| Formula | Space group | System | Theory | Result | measured |
|---|---|---|---|---|---|
| V2InN | P63/mmc | on the lattice of Ti2InN | r2SCAN | density of states within about 0.2 eV of the Fermi energy 0.911 states/eV per atom | - |
| SrCu2 | P6/mmm | on the lattice of SrZn2 | HSE06 | density of states within about 0.2 eV of the Fermi energy 0.328 states/eV per atom; avg. Fermi velocity v$_F$ 8.182 10⁵ m/s | - |
| Ge7Sn3 | Imm2 | - | vdW-DF3-opt2 | density of states within about 0.2 eV of the Fermi energy 0.087 states/eV per atom | - |
| GaZn$_2$Ti$_3$ | P4/mmm, #123 | - | LDA | density of states within about 0.2 eV of the Fermi energy 0.929 states/eV per atom | - |
| VTaNb | Imma, #74 | - | WC | density of states within about 0.2 eV of the Fermi energy 1.307 states/eV per atom | - |
| TiBaAs$_2$ | P6$_3$/mmc, #194 | +1.2% (0001) biaxial strain | HISS | density of states within about 0.2 eV of the Fermi energy 0.118 states/eV per atom; E$_{strain}$ 2.283 meV/atom; direction-averaged in-plane stress σ$_{ip}$ (positive for tension) 1.308 GPa | - |
| Ru$_3$Mo | P6$_3$/mmc, #194 | at the lattice parameters of MoCo$_3$ | WC | density of states within about 0.2 eV of the Fermi energy 0.754 states/eV per atom | - |
| Cu$_2$RhMg | P4/mmm, #123 | - | WC | density of states within about 0.2 eV of the Fermi energy 0.545 states/eV per atom; avg. Fermi velocity v$_F$ 4.563 10⁵ m/s | - |
| Rh$_4$CaP$_3$ | P4/mmm, #123 | - | HSE06 | density of states within about 0.2 eV of the Fermi energy 0.264 states/eV per atom | - |
| hexagonal MoP | - | +1.5% (11-20) biaxial strain | LDA | density of states within about 0.2 eV of the Fermi energy 0.381 states/eV per atom; avg. Fermi velocity v$_F$ 6.358 10⁵ m/s; E$_{strain}$ 9.782 meV/atom; direction-averaged in-plane stress σ$_{ip}$ (positive for tension) 7.379 GPa | - |
| Cu$_3$NbTi$_4$ | P4/mmm, #123 | - | LDA | density of states within about 0.2 eV of the Fermi energy 1.372 states/eV per atom; spin polarisation near the Fermi level -0.75 %; largest atomic spin magnetic moment 0.437 μ_B | - |
| Ru$_3$LuB$_2$ | P6/mmm, #191 | - | r2SCAN | density of states within about 0.2 eV of the Fermi energy 0.596 states/eV per atom; direction-averaged Drude plasma frequency 4.551 eV; Drude plasma frequency for light polarized in the basal plane 3.888 eV; c-axis Drude plasma frequency 5.648 eV; bulk resistivity × MFP, directional mean 10.96 10⁻¹⁶ Ω m²; (ρλ)_ab 12.92 10⁻¹⁶ Ω m² | - |
| YNb2Ge2 | I4/mmm | - | LDA | density of states within about 0.2 eV of the Fermi energy 0.315 states/eV per atom | - |
| Zn4Si | I4/m | on the lattice of Al4Si | HSE06 | density of states within about 0.2 eV of the Fermi energy 0.285 states/eV per atom | - |
| Au$_2$Mn | I4/mmm, #139 | - | PBEsol | density of states within about 0.2 eV of the Fermi energy 0.310 states/eV per atom; spin polarisation near the Fermi level -0.77 %; largest atomic spin magnetic moment 3.873 μ_B | ordered moment = 3.6 μB (powder, for Mn, 0 K, neutron diffraction) |
| Y$_2$CaP | R-3m, #166 | - | TPSS | density of states within about 0.2 eV of the Fermi energy 1.038 states/eV per atom; avg. Fermi velocity v$_F$ 2.159 10⁵ m/s | - |